PBE0 predicts that AgSbCl₄ (C2/m) has a calculated E_g of 3.6 eV.
WC gives W₇Nb intermetallic (C2/m) a calculated E_g of 0.0 eV.
PBE0@PBE predicts that W2Se3Te (P3m1) (at 2 GPa) has a calculated E_g of 1.8 eV.
PBEsol predicts that the aluminum scandium nitride Al₂Sc₃N₅ (C2/m) has a calculated E_g of 0.5 eV.
PBE gives Sb₂NAs (P4̄m2) (lattice parameters set to In₂NAs values) a calculated E_g of 0.0 eV.
B3PW91 gives Ni2In-type Rb₂S a calculated E_g of 3.5 eV.
PBEsol gives the barium titanium lead oxide Ba₂TiPbO₆ (P4/mmm) a calculated E_g of 0.5 eV.
HSE06 predicts that the gallium arsenide GaAs (I4mm) (at p = 1.5 GPa) has a calculated E_g of 0.0 eV. In experiments on GaAs (phase not stated) at ambient pressure, the band gap is 1.5 eV (onset of fitted square-root DOS curve after zero-loss subtraction, EELS).
PBE gives WMo intermetallic (Cmmm) (uniaxial strain ε = -0.8% along [001]) a calculated E_g of 0.0 eV.
PBE predicts that fluorite MgF₂ has a calculated E_g of 6.3 eV. When MgF2 (P42/mnm) is measured, the optical gap is 11.8 eV (single crystal).
HSE06 predicts that YLuO3 (P3m1) (+1.2% biaxial strain in the (0001) plane) has a calculated E_g of 5.7 eV.
PBEsol predicts that Cr2VAs2I2 (C2/m) (+2% biaxial strain in the (001) plane) has a calculated E_g of 0.0 eV.
GW (G0W0 from PBE) gives LiOH (P4/nmm) ((001) biaxial strain, ε = +2%) a calculated E_g of 7.4 eV.
HSE06 gives BSb (Fmm2) a calculated E_g of 0.0 eV.
r²SCAN gives Cd₅S₂SeTe₂ (R3m) (uniaxial strain ε = -2.25% along [0001]) a calculated E_g of 0.5 eV.
HSE06 predicts that the barium lead titanium oxide BaPbTi₂O₆ (Pmm2) (+3% equibiaxial strain in (100), other strain components zero) has a calculated E_g of 3.7 eV.
optB88-vdW predicts that TaNbAs2 (Imm2) (-0.5% biaxial strain in the (001) plane) has a calculated E_g of 0.0 eV.
PBE predicts that ZrSSe (P3m1) (-2.4% uniaxial strain along [11-20]) (remark: doubtful: the gap is so narrow that the bands may be crossed or inverted) has a calculated E_g of 0.1 eV. Experimentally, unstrained ZrSSe (alloy, P-3m1) has a band gap of 1.32 eV (optical absorption).
HSE06@PBE predicts that a 2D sheet of MoSTe (uniaxially strained by +2% along a shortest lattice vector, transverse dimensions unchanged) has a calculated E_g of 1.3 eV.
PBE+D3(BJ) gives Al₂B₃N₅ (C2) ((001) biaxial strain, ε = +3%) a calculated E_g of 3.3 eV.
PBE predicts that the magnesium zinc sulfide Mg₆ZnS₇ (R3̄m) (-2.25% equibiaxial strain in (0001), other strain components zero) has a calculated E_g of 1.8 eV.
PBEsol+D3(BJ) gives Zn₇S₃Se₂Te₂ (Imm2) a calculated E_g of 0.8 eV.
HSEsol predicts that the indium scandium oxide InScO₃ (C2/m) (at p = 2.5 GPa) has a calculated E_g of 4.6 eV.
HSEsol predicts that the indium gallium antimonide InGaSb₂ (P3m1) (uniaxial strain ε = +1% along [112̄0]) (remark: doubtful: the step to a band edge, which was taken from another method's bands, may not hold here) has a calculated E_g of 0.0 eV. Experimentally, unstrained Ga0.5In0.5Sb (alloy, F-43m) has a band gap of 0.34 eV.
r²SCAN predicts that the magnesium antimonide MgSb₂ (P2₁/m) has a calculated E_g of 0.0 eV.
LDA gives Tl₃Mg intermetallic (P6₃/mmc) (uniaxial strain ε = -3% along [112̄0]) a calculated E_g of 0.0 eV.
HSE06@PBE predicts that the beryllium magnesium zinc oxide Be₂MgZn₂O₅ (Cm) has a calculated E_g of 4.2 eV.
HSE03 gives zincblende MgSe a calculated E_g of 3.3 eV. As measured, it has a band gap of 4.0 eV (zincblende).
GW (G0W0 from PBE) gives Ga₂AlP₂As (P3m1) (at p = 4 GPa) a calculated E_g of 2.0 eV.
GW (G0W0 from PBEsol) predicts that the indium gallium aluminum arsenide InGa₂AlAs₄ (Pm) has a calculated E_g of 1.2 eV.
LDA gives alpha-MgH2 (P42/mnm) a calculated E_g of 3.4 eV.
GW (G0W0 from PBE) predicts that the indium scandium nitride InSc₃N₄ (P6̄m2) (under +2.25% shear between [112̄0] and [0001]) has a calculated E_g of 1.8 eV.